{"formula": "Hf2TeSe3", "sg": "P-3m1", "case": "two-dimensional (2D) nanosheet, 1 layer", "xc": "r²SCAN+rVV10", "ionization potential [eV]": 5.31}
{"formula": "SnGeSi2O8", "sg": "Cmmm", "case": "Bi substituting for Ge, 1 in 4", "xc": "PW91", "remark": "doubtful: it includes the strain energy of another functional's geometry", "substitution energy [eV]": 4.36}
{"formula": "δ-hafnium nitride", "case": "carbon substitutional on nitrogen (C_N), 1 in 27", "xc": "GGA-PBE", "remark": "doubtful", "substitution energy [eV]": 1.09}
{"formula": "silicon carbide (10-10)", "sg": "P63/mmc", "case": "7.5 Å film", "xc": "GGA-PBEsol", "WF [eV]": 6.09, "observed": "SiC (alpha, P63mc): work function 4.6 eV (300 K)"}
{"formula": "Sn5CdO6", "sg": "Pm", "case": "two-dimensional (2D) nanosheet, 1 layer", "xc": "MACE-MPA-0 (machine-learned potential)", "remark": "doubtful: it includes the strain energy of another functional's geometry", "ΔE_f [eV per atom]": -1.28}
{"formula": "orthorhombic platinum monogermanide", "xc": "MACE-MPA-0 (machine-learned potential)", "ΔE_f [eV per atom]": -0.49, "observed": "formation enthalpy -90.79 kJ/mol, or -0.4705 eV/atom (direct synthesis calorimetry)"}
{"formula": "ScLa", "sg": "P4/mmm", "xc": "MACE-MPA-0 (machine-learned potential)", "arithmetic mean of the Voigt and Reuss shear moduli [GPa]": 19.42, "isotropic Young's modulus in the Voigt–Reuss–Hill (VRH) scheme [GPa]": 49.25, "isotropic Poisson ratio (VRH)": 0.268, "polycrystalline longitudinal sound velocity [km s⁻¹]": 3.523, "S-wave velocity of the polycrystalline material [km s⁻¹]": 1.982, "θ_D from elastic constants [K]": 209.3}
{"formula": "Rh2Th (10-10)", "sg": "P63/mmc", "case": "8.1 Å film", "xc": "MACE-MPA-0 (machine-learned potential)", "specific surface energy [J m-2]": 1.52}
{"formula": "Ga2Al3As5", "sg": "Cm", "case": "neutral Al vacancy (site 2 of 3), 30-atom cell", "xc": "r²SCAN", "average outward displacement of the defect's nearest neighbors [Å]": -0.181, "maximum atomic displacement in the host lattice [Å]": 0.183}
{"formula": "AlCu (110)", "sg": "P4/mmm", "case": "8.2 Å film", "xc": "GGA-PBE", "specific surface energy [J m-2]": 1.10}
{"formula": "vacancy-ordered double perovskite rubidium hexachloropalladate (111)", "case": "22.7 Å film", "xc": "PET-OMAD-S (machine-learned potential)", "specific surface energy [J m-2]": 0.07}
{"formula": "Sc2O2Se", "sg": "I4/mmm", "case": "neutral scandium-site vacancy (V_Sc), 45-atom cell", "xc": "GGA-PBE", "average outward displacement of the defect's nearest neighbors [Å]": 0.131, "maximum atomic displacement in the host lattice [Å]": 0.218}
{"formula": "cubic cadmium selenide (110)", "sg": "F-43m", "case": "8.6 Å film", "xc": "BLYP+D3(BJ)", "electron affinity [eV]": 4.01, "observed": "CdSe (wurtzite, P63mc): electron affinity 4.95 eV (300 K)"}
{"formula": "Ru3Sb (111)", "sg": "Pm-3m", "case": "6.8 Å film", "xc": "RPBE", "remark": "doubtful: it includes the strain energy of another functional's geometry", "specific surface energy [J m-2]": 0.98}
{"formula": "VSiC2", "sg": "P3m1", "xc": "MACE-MPA-0 (machine-learned potential)", "c44 [GPa]": 42.88}
{"formula": "rock salt aluminum nitride (001)", "case": "10.1 Å film", "xc": "MACE-MPA-0 (machine-learned potential)", "specific surface energy [J m-2]": 1.27}
{"formula": "Zn2MgO3", "sg": "P3m1", "case": "fluorine substitutional on oxygen (F_O) (next to 3 Mg and 1 Zn), 1 in 12", "xc": "LDA+U", "calculated max. energy gap near E_F [eV]": 1.449, "calculated energy of the lowest unoccupied state relative to the highest occupied state [eV]": 0.000, "observed": "Zn2MgO3 (alloy, P63mc): band gap 3.99 eV (film, optical transmission)"}
{"formula": "cubic tin telluride (001)", "case": "9.6 Å film", "xc": "SCAN", "electron affinity [eV]": 3.92, "observed": "SnTe (cubic, Fm-3m): electron affinity 4.5 eV (298 K)"}
{"formula": "RhWO2S2", "sg": "Cmmm", "case": "(010) surface, 16.0 Å film", "xc": "GGA-PBE", "electronic density of states near the Fermi level (within about 0.2 eV) [states/eV per atom]": 0.675}
{"formula": "MoSeTe", "sg": "P3m1", "xc": "rev-vdW-DF2", "ΔE_f [eV per atom]": -0.44}
{"formula": "Zr2CN (11-20)", "sg": "R-3m", "case": "8.2 Å film", "xc": "GGA-PBEsol", "WF [eV]": 3.04}
{"formula": "indium bismuthide (100)", "sg": "P4/nmm", "case": "12.4 Å film", "xc": "GGA-PBEsol", "WF [eV]": 4.09}
{"formula": "AlGa2As3 (010)", "sg": "Imm2", "case": "12.2 Å film", "xc": "PBE0@PBE", "calculated direct gap E_g,dir [eV]": 2.524}
{"formula": "Al4Ga4P3As5", "sg": "Pm", "case": "neutral antisite aluminum on the arsenic sublattice (Al_As) (site 1 of 5), 32-atom cell, from the pure elements", "xc": "GGA-PBEsol", "remark": "doubtful", "defect formation energy [eV]": 3.00}